DFT results

ordered Ga₀.₅Al₀.₅As in P3m1, trigonal was studied in GGA-PBEsol (remark: doubtful), where its c-axis κ_lat at 300 K equals 26.34 W/(m K). Experiment gives Ga0.5Al0.5As (alloy, F-43m) a thermal conductivity of 11 W/(m K) (alloy).

rhombohedral barium titanium oxide (+1.5% uniaxial strain along [0001]) was studied in GGA-PBEsol (remark: doubtful), where its c-axis κ_lat at 300 K equals 4.849 W/(m K). Measurements on unstrained BaTiO3 (P4mm) find a thermal conductivity of 2.6 W/(m K) (single crystal, along c, 295 K, frequency-domain thermoreflectance).

Within GGA-PBEsol, β-potassium bismuth disulfide (remark: doubtful) is found to have a c-axis κ_lat at 300 K of 1.387 W/(m K).